When ScCr2AlO6 in R3 (ε_[0001] = +1.6%, uniaxial) is calculated with MGGAC, the maximum local spin moment is 2.873 μB. We ran r2SCAN meta-GGA on InGaZnO4 in R3m ((10-10) plane strained biaxially by +1.5%) and found that its electron effective mass m* is 0.22 mₑ. In the lab, unstrained InGaZnO4 (amorphous) shows an electron mass of 0.34 m_e. When CdSnBi2 in Fm-3m is calculated with MS-PBEl, the average volume per atom is 28.1 Å³/atom. When Cd5BeS5Se in Cm is calculated with PET-OMat-S+D3(BJ) (machine-learned potential), the G_Hill is 18.49 GPa, the VRH Young's modulus is 50.29 GPa, the ν (Hill average) is 0.360, the polycrystalline longitudinal sound velocity is 4.212 km/s, the polycrystalline transverse sound velocity is 1.969 km/s and the θ_D from elastic constants is 230.4 K. When SrMgAg2Au3 in C2 is calculated with DFT (PBEsol), the average volume per atom is 19.7 Å³/atom. We ran SevenNet-l3i5+D3(BJ) (machine-learned potential) on NaLiTa2O6 in R3 (ordering with R3 symmetry, 50% of pairs unlike) and found that its energy difference ΔE with respect to the R3 arrangement having 100% dissimilar-atom pairs is 137.9 meV/atom. We ran HSE06+D3 on C12H14N4O2 in P21/c (at 4.5 GPa) and found that its calculated min. direct gap is 4.205 eV. When InYO2 in Pmmm is calculated with DFT (PBEsol), the E_f is -2.11 eV per atom. We ran LAK on L10 NiFe (remark: not the ground state; doubtful: it relaxed to a cell whose proportions differ from the given one's by over 8%) and found that its average volume per atom is 11.9 Å³/atom. Experimentally, it has a volume of 11.49 Å³/atom (diffraction). We ran evGW0@r2SCAN on C6H4ClNO in P21 and found that its calculated band gap E_g is 2.58 eV. We ran r2SCAN meta-GGA on SrLaCuS3 in Cmcm (-0.8% uniaxial strain along [010]) and found that its energy relative to the unstrained structure is 0.289 meV/atom and its longitudinal stress in uniaxial tension (+) or compression (−) is -0.417 GPa. When 21R-SiC in R3m (-2% uniaxial strain along [1-100]) is calculated with WC, the calculated band gap E_g is 1.48 eV. As measured, unstrained SiC (21R, R3m) has a band gap of 2.86 eV (exciton energy gap, at 4.2 or 6 K). We ran DFT (PBEsol) on PtNi2Ge4 in R-3m ((0001) plane strained biaxially by +1.2%) and found that its DOS within ~0.2 eV of E_F is 0.344 states/eV per atom, its energy relative to the unstrained structure is 3.458 meV/atom and its average of the two in-plane principal stresses (tension taken as positive) is 3.118 GPa. We ran r2SCAN+D4 on Cs2H2SSe in P-1 (at 1.5 GPa) and found that its calculated min. direct gap is 3.260 eV. We ran HSE12+SOC on BaAgNaSe2 in Cmme (remark: doubtful) and found that its harmonic average of the effective mass of holes over crystal directions is 1.713 mₑ. We ran r2SCAN meta-GGA on HfZrSn2S8 in C2/m ((001) plane strained biaxially by +2.4%) and found that its energy relative to the unstrained structure is 8.141 meV/atom and its average of the two in-plane principal stresses (tension taken as positive) is 2.256 GPa. When Pb3Mg3Se2Te4 in Cm is calculated with HSE12s, the calculated band gap E_g is 1.69 eV. When SnHg4S2Te3 in I4mm is calculated with PET-OMAD-S (machine-learned potential), the lowest ω_opt(Γ) (< 0 if imaginary) is -60.41 cm^-1. When fcc Ar in Fm-3m ((111) plane strained biaxially by -0.8%) is calculated with HSE06+D3, the electron effective mass m* is 0.60 mₑ. In experiments on unstrained Ar (solid, Fm-3m), the electron mass is 0.5 m_e (from Wannier series of Xe impurity, impurity exciton spectra). When NaHSe in Ama2 is calculated with RPA@r2SCAN (remark: doubtful: it includes the strain energy of another functional's geometry), the E − E(P4/nmm) is -12.79 meV/atom. When CAsF5N2OSe2 in P21/c is calculated with HISS (remark: doubtful), the harmonic average of the effective mass of holes over crystal directions is 7.510 mₑ. We ran HSE06 hybrid DFT on ordered Ta0.25Nb0.75Au2 in Immm and found that its DOS within ~0.4 eV of E_F is 0.240 states/eV per atom. When 1T-PtS2 in P-3m1 ((10-10) plane strained biaxially by +2%) is calculated with HSE06+D3, the calculated min. direct gap is 1.641 eV, the harmonic average of the effective mass of holes over crystal directions is 0.566 mₑ, the energy relative to the unstrained structure is 5.102 meV/atom and the average of the two in-plane principal stresses (tension taken as positive) is 2.268 GPa. When ScBi3Ru2O9 in C2/m (at 10 GPa) is calculated with SevenNet-0 (machine-learned potential), the average volume per atom is 12.6 Å³/atom.